DFT results

HSE06+D3(BJ) gives VBr3 (C2/m) (on the lattice of VCl3) a highest spin moment of any atom of 1.867 μ_B.
vdW-DF2 predicts that Sc5PdAl4 (P4/mmm) has a calculated band gap of 0.0 eV.
GGA-PBEsol predicts that Ir3RuCu2 (P4mm) has a density of states N(E) averaged over approximately EF ± 0.2 eV of 0.805 states/eV per atom.
SCAN predicts that Zr4RuRh (No. 123) (remark: doubtful: it includes the strain energy of another functional's geometry) has a formation energy from the elements of -0.6 eV/atom.
HISS predicts that Ba2ZnS3 (Pnma) (-0.8% biaxial strain in the (001) plane) has a calculated smallest direct gap of 3.314 eV. Experimentally, unstrained Ba2ZnS3 (Pnma) has a band gap of 3.18 eV (powder, optical absorption spectrum).
r2SCAN+rVV10 predicts that silicon tetrahydride (No. 217) has an electron effective mass of 0.85 m_0.
GGA-PBEsol gives MnZrO3 (No. 161) (-0.75% (0001) biaxial strain) a highest spin moment of any atom of 4.263 μ_B, an E_strain of 1.278 meV per atom and a mean in-plane stress σ∥ (positive = tensile) of -2.057 GPa.
r2SCAN+D3(BJ) gives C5H8BrIN2OTe (No. 2) a modulus of rigidity (Hill average) of 5.84 GPa, a Young's modulus E in the Hill approximation of 15.21 GPa and a Poisson's ratio from the Hill-averaged bulk and shear moduli of 0.302.
PET-OMat-S (machine-learned potential) predicts that CaAu4In2Sn (No. 166) (remark: without LO-TO splitting) has a maximum zone-center phonon frequency (no LO-TO splitting) of 174 1/cm.
r2SCAN meta-GGA predicts that Hf2MoCd (No. 123) has a single-crystal elastic constant C13 of 92.70 GPa, a single-crystal elastic constant C33 of 143.0 GPa, a single-crystal elastic constant C44 of 51.38 GPa, a Poisson's ratio from the Hill-averaged bulk and shear moduli of 0.320, an aggregate compressional wave velocity VP of 4.014 km/s and a transverse elastic wave velocity in the polycrystal of 2.066 km/s.
GGA-PBEsol predicts that WCo2Pt (No. 119) (AFM stacking of FM (100) layers) has a mean atomic volume of 13 Å^3/atom.
GGA-PBEsol predicts that IrCo4Al2 (R3m) has a mean atomic volume of 12 Å^3/atom.
TASK gives Ca2Li4Zn3Ga (No. 115) (in the Ca2Au4Zn3Ga lattice) (remark: doubtful) a density of states N(E) averaged over approximately EF ± 0.2 eV of 0.425 states/eV per atom.
GGA-PBEsol predicts that AuCu3-type GdSn3 (remark: not the ground state) has a compression modulus of 64 GPa.
PET-OMAD-S (machine-learned potential) gives Mg2Pt4AlGa3 (Fmm2) a formation energy from the elements of -0.7 eV/atom.
MS-PBEl predicts that TaRu3 (No. 221) has a density of states N(E) averaged over approximately EF ± 0.2 eV of 1.077 states/eV per atom and a mean Fermi speed of 4.937 10⁵ m/s.
PET-OMat-S (machine-learned potential) predicts that Ti8NiCu3 (No. 123) has a formation energy from the elements of -0.2 eV/atom.
GGA-PBEsol gives Li5Ir6Al (No. 71) (in the Mg5Ir6Al lattice) a density of states N(E) averaged over approximately EF ± 0.4 eV of 1.032 states/eV per atom.
MACE-MPA-0 (machine-learned potential) predicts that Ni4CuIn (No. 216) has a lowest optical phonon frequency at Γ (imaginary shown as negative) of 60.22 1/cm.
r2SCAN meta-GGA predicts that AgCuZnGeTe4 (I-4) (-1% biaxial strain in the (001) plane) has a mean atomic volume of 29 Å^3/atom.
MACE-MPA-0 (machine-learned potential) predicts that dilithium disulfide (No. 194) has a single-crystal elastic constant C44 of 11.40 GPa, a Poisson's ratio from the Hill-averaged bulk and shear moduli of 0.286, an aggregate compressional wave velocity VP of 5.335 km/s, a transverse elastic wave velocity in the polycrystal of 2.923 km/s and a Debye temperature from elastic wave velocities of 381.6 K.
BEEF-vdW predicts that HoTeH (No. 187) (remark: not the ground state) has a mean atomic volume of 20 Å^3/atom.
r2SCAN meta-GGA gives CdHg2ZnTe4 (No. 115) an electron effective mass of 0.03 m_0.
HSE06 hybrid DFT predicts that InFeIr2 (No. 225) has a density of states N(E) averaged over approximately EF ± 0.2 eV of 0.309 states/eV per atom, a spin polarization around the Fermi energy of 33.22 % and a highest spin moment of any atom of 3.646 μ_B.
PET-OMat-S (machine-learned potential) gives Hf6NiGa2 (P-62m) a mean atomic volume of 19 Å^3/atom.
r2SCAN+SOC predicts that LaCuAuGa2 (No. 119) has a density of states N(E) averaged over approximately EF ± 0.2 eV of 0.535 states/eV per atom.
r2SCAN+rVV10 gives VCu (No. 221) a formation energy from the elements of 0.3 eV/atom.
rev-vdW-DF2 predicts that Hf2S2SeTe (No. 8) (under 1 GPa) has a mean atomic volume of 24 Å^3/atom.
HSE06 hybrid DFT gives Ca2SnSiP4 (No. 82) an electron effective mass of 0.59 m_0.
GGA-PBEsol gives PbTa5Ge6 (No. 65) a mean atomic volume of 19 Å^3/atom.
HSE06 hybrid DFT gives Al5PtNi2 (No. 139) a mean atomic volume of 13 Å^3/atom.
HSE06+D3 predicts that BF2 (P21/c) (at 2 GPa) has a cell parameter a of 4.520 Å, a b-axis lattice constant of 6.452 Å, a cell length c of 5.949 Å, a mass per unit volume of 2.274 g/cc, an average nearest-neighbor distance of 1.322 Å and a min. B–1NN distance of 1.319 Å. In experiments on BF2 (P21/c), a = 4.826 Å (single crystal, single-crystal X-ray diffraction, on the paper's own axes). In experiments on BF2 (monoclinic, P21/c) at ambient pressure, the density is 1.92 g/cm³ (calculated from crystal structure).